First-principles data

ZnCPN [#43] / HSE06 / V/N 18.6 Å^3/atom
NbV2 [P63/mmc], (10-10) surface, 8.7 Å film / r²SCAN / surface energy γ 2.74 J/m2
alpha-zinc orthovanadate, Ca_V defect, substituted fraction x = 1/4 / r²SCAN (remark: doubtful) / net spin magnetic moment per cell 3 Bohr magnetons / largest atomic spin magnetic moment 0.762 Bohr magnetons
TiFe2Rh intermetallic [#216], (110) surface plane, 6.2 Å thick film / r²SCAN (remark: doubtful) / density of states within about 0.2 eV of the Fermi energy 0.611 states/eV per atom / degree of spin polarisation around E_F -58.17 % / largest atomic spin magnetic moment 3.123 Bohr magnetons
K2MnGeF6 [#148], (10-10) surface plane, 3.5 Å thick film / PBEsol / average nearest-neighbor distance ⟨d_NN⟩ 2.029 Å / extent of the slab's atomic coordinates along the surface normal 4.586 Å / closest atom–atom distance 1.861 Å
L12 YPd3, (111) surface plane, 11.7 Å thick film / r²SCAN / surface energy γ 1.50 J/m2
lanthanum palladium arsenide (LaPd7As2) [#139] / N12 (remark: doubtful: it includes the strain energy of another functional's geometry) / formation energy from the elements -0.56 eV atom⁻¹
rock salt yttrium monotelluride [#225] / r²SCAN / bulk elastic modulus 66 GPa [lab value: bulk modulus = 67 GPa (powder, high-pressure energy-dispersive XRD)]
Sc2ZrNiCu2Ga3 [#38] / PBEsol / computed E_gap 0.00 eV
ytterbium(II) bromide [#61], (010) surface plane, 13.5 Å thick film / HSE06 (remark: doubtful) / ionization energy 6.36 eV
zinc telluride [#181], Ge_Zn defect, substituted fraction x = 1/12 / MS-PBEl (remark: doubtful: it includes the strain energy of another functional's geometry) / substitution energy 1.14 eV
Lu4AlGa3C4 [Cm] / r²SCAN / polycrystalline transverse sound velocity 3.134 km/s / θ_D^el 416.6 K
BaSrAg2Au2Sn2Se8 [#3] / HSE06 / V/N 29.0 Å^3/atom
Ag4Sn intermetallic [#87], (101) surface plane, 10.6 Å thick film / r²SCAN / computed E_gap 0.00 eV
Pd5Ni3 intermetallic [#123], Co_Ni defect (site 2 of 2), dopant: Co, 16.7% / r²SCAN / density of states within about 0.4 eV of the Fermi energy 1.012 states/eV per atom / degree of spin polarisation around E_F -69.96 % / net spin magnetic moment per cell 9.996 Bohr magnetons / largest atomic spin magnetic moment 2.281 Bohr magnetons
barium calcium germanide (BaCaGe) [#62], Mg_Ca defect, substituted fraction x = 1/8 / N12 / computed HOMO-LUMO gap 0.166 eV
Pd12AuIn3 [P4/mmm], neutral In vacancy (site 1 of 2), 32-atom cell / BEEF-vdW / density of states within about 0.4 eV of the Fermi energy 0.899 states/eV per atom
copper bismuth sulfide (Cu3BiS4) [#31] / PET-OMAD-S (machine-learned potential) / V/N 19.6 Å^3/atom
Al2B3P4As [#160] / PBEsol (remark: without LO-TO splitting) / highest Γ-point phonon frequency 754 cm⁻¹
InAlPSb [#17] / LC-ωPBE / Hill shear modulus 39.78 GPa / Young's modulus (Voigt–Reuss–Hill average) 101.8 GPa / Poisson's ratio (Voigt–Reuss–Hill average) 0.279 / empirically estimated Vickers hardness 6.007 GPa
ZnSnPSb [#9], (010) surface plane, 12.7 Å thick film / HSE06 / average nearest-neighbor distance ⟨d_NN⟩ 2.487 Å / extent of the slab's atomic coordinates along the surface normal 11.22 Å / closest atom–atom distance 2.349 Å
HfZrV4 intermetallic [#216], Ta_Hf defect, substituted fraction x = 1/4 / r²SCAN+SOC / density of states within about 0.4 eV of the Fermi energy 1.856 states/eV per atom
Ca2LaCu intermetallic [#99], (110) surface plane, 5.1 Å thick film / HSE06 / density of states within about 0.2 eV of the Fermi energy 0.669 states/eV per atom
Sr2CoNbO6 [Fm-3m], Rb substituting for Sr, 1 in 8 / r²SCAN (remark: doubtful: the cells may be in different spin or electronic states, so their differences needn't come from the stated change) / net spin magnetic moment per cell 17 Bohr magnetons
NiAgCu4 intermetallic [#164], (10-10) surface plane, 4.5 Å thick film / HSE06 (remark: doubtful: it includes the strain energy of another functional's geometry) / surface energy γ 1.23 J/m2
titanium germanide (Ti3Ge2) [#127], (100) surface plane, 6.7 Å thick film / PBEsol / surface energy γ 2.48 J/m2
chalcopyrite CuGaSe2 [I-42d], Ru substituting for Cu, 1 in 10 / HSE06 / computed max. energy gap near E_F 1.040 eV / computed HOMO-LUMO gap 1.040 eV / net spin magnetic moment per cell 3 Bohr magnetons / largest atomic spin magnetic moment 2.068 Bohr magnetons [lab value: CuGaSe2 (I-42d): band gap = 1.66 eV (bulk sample grown by CVD)]
Y3Rh3In2 [P63/mcm], Sn substituting for In, 1 in 8 / HSE06 / density of states within about 0.4 eV of the Fermi energy 0.500 states/eV per atom
strontium nickel vanadium oxide (SrNi2V2O8) [#148] / WC / largest atomic spin magnetic moment 1.405 Bohr magnetons
CdIn4As4Se [#160], S_As defect (site 1 of 4), substituted fraction x = 1/16 / HSE06 / computed max. energy gap near E_F 0.371 eV / computed HOMO-LUMO gap 0.000 eV
Hf4NbC2N3 [Cm], (010) surface, 9.0 Å film / PBEsol / density of states within about 0.2 eV of the Fermi energy 0.324 states/eV per atom
TiV5Pd2 intermetallic [#115] / r²SCAN+SOC / density of states within about 0.4 eV of the Fermi energy 1.125 states/eV per atom